Calculated properties

formula  symmetry  experiment  functional  result
RbLaSe2  R-3m  volume = 33.60 Å³/atom (153 K, diffraction)  DFT-PBE  mean atomic volume 34.7 Å³/atom
TaNbN  Pmn21, #31  -  DFT-PBEsol  theoretical E_gap 0.00 eV
zinc-blende BeSe  -  -  DFT-HSE06  mean atomic volume 17.1 Å³/atom
VRhP  Pnma  -  DFT-PBE  enthalpy of formation -0.80 eV atom⁻¹
Ra3CoO5  P63mc, #186  -  r²SCAN+U  enthalpy of formation -2.18 eV atom⁻¹
Sr3In2P4  Pnnm, #58  -  DFT-HSE06  theoretical E_gap 1.31 eV
Zr3O  P6322, #182  -  DFT-PBEsol  enthalpy of formation -1.47 eV atom⁻¹
KSH  P21/m, #11  -  r²SCAN+rVV10  magnetic moment 0.00 μB per atom
Tl7Fe2O2Cl8  I4/mmm, #139  -  DFT-PBEsol  enthalpy of formation -0.99 eV atom⁻¹
RbBaFe2O3N  P-1, #2  -  DFT-r2SCAN  maximum magnetic moment on an individual atom 3.22 Bohr magnetons; magnetization 0.00 T; energy of the lowest non-ferromagnetic order relative to the ferromagnetic state -588 meV per magnetic atom
CsRbS  P-62m, #189  -  r²SCAN+rVV10  enthalpy of formation -1.26 eV atom⁻¹
Ba3Fe8As8  P4/mmm, #123  -  DFT-r2SCAN  maximum magnetic moment on an individual atom 2.90 Bohr magnetons; magnetization 0.00 T; modulus of the electron spin polarization P(EF) 0.0 %; energy of the lowest non-ferromagnetic order relative to the ferromagnetic state -271 meV per magnetic atom
(SF3)(BF4)  R3m, #160  -  PBE+D3  ρ 2.12 g/cc
Sr2AsF  I-42d, #122  -  DFT-r2SCAN  magnetic moment 0.00 μB per atom
BaRuSbF  P4/mmm, #123  -  DFT-r2SCAN  enthalpy of formation -1.91 eV atom⁻¹
Na2Mn2Cl3F3  R32, #155  -  DFT-r2SCAN  maximum magnetic moment on an individual atom 4.20 Bohr magnetons; magnetization 0.00 T; energy of the lowest non-ferromagnetic order relative to the ferromagnetic state -39 meV per magnetic atom